DFT results

Q: What does r2SCAN meta-GGA give for Li2Mn2S3O12 (Fmm2)?
A: The volume is 11.4 Å³/atom.

Q: What does HSE06 hybrid DFT give for MgBeF4 (I41/amd)?
A: The volume is 9.7 Å³/atom.

Task: estimate the r2SCAN meta-GGA result for VF3 (P42/mnm).
Answer: volume 12.3 Å³/atom
In the lab, VF3 (R-3c) shows a volume of 12.95 Å³/atom (diffraction).

Task: estimate the DFT (PBE) result for Cu4Os2Ti3 (I4/mmm).
Answer: volume 13.8 Å³/atom

Task: estimate the r2SCAN meta-GGA result for Ra2FeMoO6 (I4/mmm).
Answer: volume 13.8 Å³/atom

Task: estimate the DFT (PBE) result for AlLi2BS4 (Pc).
Answer: volume 17.7 Å³/atom

Q: What does r2SCAN meta-GGA give for GaFe2CrGe2 (Amm2)?
A: The volume is 15.1 Å³/atom.

Task: estimate the r2SCAN meta-GGA result for WYN3 (Pna21).
Answer: volume 12.0 Å³/atom

Q: What does DFT (PBE) give for Os2W (Cmcm)?
A: The volume is 14.9 Å³/atom.

Q: What does HSE06 hybrid DFT give for Hf2TiO6 (P21/c) (no spin)?
A: The volume is 10.9 Å³/atom.

Task: estimate the r2SCAN meta-GGA result for RbAu3Tl (Cmcm).
Answer: volume 33.8 Å³/atom

Q: What does r2SCAN meta-GGA give for Al2BO3F3 (R32)?
A: The volume is 8.7 Å³/atom.

Task: estimate the r2SCAN meta-GGA result for TlTi2Mg (P4/mmm).
Answer: volume 19.2 Å³/atom

Task: estimate the r2SCAN meta-GGA result for Cd2PtCaBa4 (Fmmm).
Answer: volume 40.1 Å³/atom

Q: What does r²SCAN+rVV10 give for Bi9I2 (P21/m)?
A: The volume is 37.1 Å³/atom.
When Bi9I2 (P21/m) is measured, the volume is 36.59 Å³/atom (diffraction).

Task: estimate the r²SCAN0 result for BaSr2PbF8 (I4/mmm).
Answer: volume 17.1 Å³/atom

Task: estimate the r²SCAN+rVV10 result for AlTl2F5 (P4/mmm).
Answer: volume 17.7 Å³/atom
In experiments on AlTl2F5 (Cmcm), the volume is 19.32 Å³/atom (diffraction).

Q: What does r2SCAN meta-GGA give for Zr2NiN2 (I4/mmm)?
A: The volume is 15.4 Å³/atom.

Task: estimate the r2SCAN meta-GGA result for OsFeMn4 (Cmmm).
Answer: volume 13.4 Å³/atom

Q: What does r2SCAN meta-GGA give for BeBaSiO4 (P213)?
A: The volume is 13.7 Å³/atom.

Task: estimate the r2SCAN meta-GGA result for ReNa5O6 (C2/m).
Answer: volume 11.8 Å³/atom
Measurements on ReNa5O6 (C2/m) find a volume of 10.83 Å³/atom (diffraction).

Task: estimate the r2SCAN meta-GGA result for germanium (F-43m).
Answer: volume 23.7 Å³/atom
As measured, Ge (Fd-3m) has a volume of 22.64 Å³/atom (298 K, diffraction).

Task: estimate the DFT (PBE) result for GeAs2O5 (I-4).
Answer: volume 25.4 Å³/atom

Q: What does r2SCAN meta-GGA give for In8RhSc2 (P4/mmm)?
A: The volume is 22.1 Å³/atom.

Q: What does r2SCAN meta-GGA give for U4BC3 (C2/m)?
A: The volume is 14.3 Å³/atom.

Q: What does r²SCAN+rVV10 give for AuBiOBr2 (Cmme)?
A: The volume is 23.5 Å³/atom.

Task: estimate the r²SCAN+rVV10 result for Rb3Mn2O4 (C2).
Answer: volume 18.6 Å³/atom

Q: What does r2SCAN meta-GGA give for Ni4TiZrSi4 (P4/mmm)?
A: The volume is 13.2 Å³/atom.

Q: What does r2SCAN meta-GGA give for Ca2Os2O7 (Fd-3m)?
A: The volume is 12.2 Å³/atom.
When Ca2Os2O7 (Imma) is measured, the volume is 12.22 Å³/atom (diffraction).

Task: estimate the r2SCAN meta-GGA result for AlOs3Y2 (R-3m).
Answer: volume 18.1 Å³/atom

Task: estimate the r2SCAN meta-GGA result for ullmannite-type IrBiSe.
Answer: volume 21.3 Å³/atom

Task: estimate the r2SCAN meta-GGA result for CrMn2Se3 (P63/mcm).
Answer: volume 19.5 Å³/atom